Simulation summary

Within HSE06, a two-dimensional (2D) nanosheet of GeBiSbTe4 (C2/m) (2-layer stack) is found to have an electron affinity χ of 4.06 eV.
hexagonal trilithium bismuthide (P6$_{3}$/mmc, #194) was studied in PBE0, where its calculated largest energy gap near the Fermi level equals 1.417 eV and its calculated HOMO-LUMO gap equals 1.417 eV. As measured, Li3Bi (Fm-3m) has a band gap of 0.7 eV (thermal gap).
The (110) surface of LaPt2Si2 (P4/nmm) (6.4 Å film) was studied in r²SCAN, where its γ$_{surf}$ equals 1.34 J/m².
trigonal ordered Mg$_{0.5}$Zn$_{0.5}$Se (P3m1, #156) was studied in AM05, where its ΔH$_{f}$ equals -0.88 eV per atom.
Within GGA-PBE, the tetragonal Fe$_{3}$Ni$_{2}$(110) surface (I4/mmm, #139) (slab thickness = 3.5 Å) is found to have an E$_{vac}$ − E$_{F}$ of 4.50 eV.
Within rSCAN, cubic caesium silver bismuth bromide is found to have a calculated band gap of 1.53 eV. In the lab, it shows a band gap of 2.19 eV (double perovskite, earlier high-pressure experiment).
Within GGA-PBE, orthorhombic ordered MgZnSn$_{0.5}$Si$_{0.5}$O$_{4}$ (Imm2, #44) is found to have a mixing enthalpy with respect to Imma MgZnSnO$_{4}$ and Imma MgZnSiO$_{4}$ of 27.18 meV atom⁻¹.
Within GGA-PBEsol, the monoclinic MnFe$_{6}$(100) surface (C2/m, #12) (slab thickness = 4.4 Å) is found to have a N(E) within ~0.2 eV of E$_{F}$ of 1.381 states/eV per atom, a spin polarization around the Fermi energy of -16.67 % and a largest atomic spin magnetic moment of 2.897 μ_B.
PbCd5Se2S3Te (Cm) was studied in GGA-PBEsol, where its V/N equals 28.8 Å³ per atom.
A neutral W-on-Nb antisite in WNbSe2Te2 (P3m1) (24-atom cell, from the pure elements) was studied in PET-OMAD-S (machine-learned potential) (remark: doubtful: it includes the strain energy of another functional's geometry), where its formation energy equals 0.97 eV.
trigonal Ti$_{6}$V$_{3}$WSi$_{6}$ (P312, #149) was studied in GGA-PBE, where its mixing enthalpy with respect to P63/mcm Ti$_{3}$V$_{2}$Si$_{3}$ and P63/mcm Ti$_{3}$W$_{2}$Si$_{3}$ equals -7.548 meV atom⁻¹.
Within PBE+D3, β-Sn-type indium monoantimonide (remark: doubtful) is found to have a N(E) within ~0.4 eV of E$_{F}$ of 0.449 states/eV per atom.
Within PBE+D3(BJ), the neutral S vacancy (V$_{\mathrm{S}}$) (site 3 of 3) in trigonal ordered NbWS$_{1.5}$Se$_{2.5}$ (P3m1, #156) (36-atom supercell) (remark: doubtful) is found to have a N(E) within ~0.4 eV of E$_{F}$ of 0.379 states/eV per atom.
Within SCAN, a substitutional Sb impurity at the Ge site (Sb$_{\mathrm{Ge}}$) in orthorhombic ordered Ge$_{0.5}$Si$_{0.5}$O$_{2}$ (Cmmm, #65) (1 out of 4) (remark: doubtful: it includes the strain energy of another functional's geometry) is found to have a substitution energy E$_{sub}$ of 4.04 eV.
Within LDA, a two-dimensional (2D) nanosheet of MnBi$_{2}$Te$_{4}$ is found to have an electron affinity χ of 4.26 eV.
the monoclinic ordered Hf$_{0.5}$Ti$_{0.5}$MoSi$_{2}$(100) surface (C2/m, #12) (slab thickness = 12.5 Å) was studied in GGA-PBEsol, where its E$_{vac}$ − E$_{F}$ equals 4.02 eV.
monoclinic ordered Sn$_{0.5}$Si$_{0.5}$O$_{2}$ (Pc, #7) was studied in HSE06, where its calculated largest energy gap near the Fermi level equals 4.669 eV and its calculated HOMO-LUMO gap equals 4.669 eV.
A substitutional Hg impurity at the Sb site (Hg$_{\mathrm{Sb}}$) in hexagonal SbVS$_{4}$ (P$\bar{6}$m2, #187) (1 out of 4) was studied in PBE+D3(BJ) (remark: doubtful), where its total magnetic moment per cell equals 2.411 μ_B.
cubic CsRbPtCl$_{6}$ (F$\bar{4}$3m, #216) was studied in RPBE, where its ΔH$_{f}$ equals -1.48 eV per atom.
Within GGA-PBE, tetragonal tantalum monophosphide (I4$_{1}$md, #109) is found to have a lattice constant a of 3.338 Å, a cell length c of 11.40 Å, a density of 11.08 g/cm3, a mean nearest-neighbour distance of 2.532 Å and an average nearest-neighbor distance around P (CN = 6) of 2.539 Å. Measurements on it find a = 3.318, c = 11.339 Å (295 K, powder X-ray diffraction) and a density of 10.9 g/cm³ (NbAs type).
Within LDA (VWN), the palladium(111) surface (slab thickness = 13.4 Å) (remark: doubtful: it includes the strain energy of another functional's geometry) is found to have a γ$_{surf}$ of 1.96 J/m². As measured, Pd (fcc, Fm-3m) has a mean surface energy of 2.1 J/m².
the monoclinic Sr$_{2}$MgB$_{2}$S$_{6}$(100) surface (C2/m, #12) (slab thickness = 9.7 Å) was studied in GGA-PBE, where its electron affinity χ equals 2.41 eV.
Within GGA-PBE, the (11-20) surface of AgGaSbCl (R3m) (8.7 Å film) is found to have an ionization potential (IP) of 5.21 eV.
Within PET-OMAD-S (machine-learned potential), the (100) surface of SnSi3 (Pmn21) (8.1 Å film, hydrogen-capped) is found to have an excess energy per unit surface area vs. the bulk and free H$_{2}$ molecules of 0.177 J/m².
Within HSE06@PBE, a two-dimensional (2D) nanosheet of monoclinic HfPtS$_{2}$Se$_{2}$ (Pm, #6) (number of layers: 1) (remark: doubtful) is found to have an ionization potential (IP) of 6.17 eV.
Within LDA, a sheet of BiSbSeTe2 (R3m) (2 layers) (remark: doubtful) is found to have an ionization potential (IP) of 4.68 eV.
Within PBE+D3(BJ), rhombohedral TiZrPTe$_{2}$ (R3m, #160) is found to have a lattice constant a of 3.691 Å, a cell length c of 28.15 Å, a density of 6.378 g/cm3, a mean nearest-neighbour distance of 2.639 Å and an avg. interlayer spacing of 9.384 Å.
Within AM05, the (001) surface of MgAl4 (C2/m) (12.5 Å film) is found to have a calculated band gap of 0.00 eV.
Within LDA, a two-dimensional (2D) nanosheet of r-boron nitride (R3m, #160) (layer count 4) is found to have a cleavage energy E$_{cl}$ of 0.19 J/m².
tetragonal K$_{4}$IrO$_{4}$ (I4/m, #87) was studied in GGA-PBEsol, where its ΔH$_{f}$ equals -1.25 eV per atom.
Within rSCAN, B substituting for C (next to 1 Nb and 3 Si) in NbSi2C3 (P3m1) (1 in 12) (remark: doubtful: it includes the strain energy of another functional's geometry) is found to have a substitution energy E$_{sub}$ of 1.06 eV.
Within EAM (force field), monoclinic PtNi$_{7}$ (C2/m, #12) is found to have a compression modulus of 199 GPa.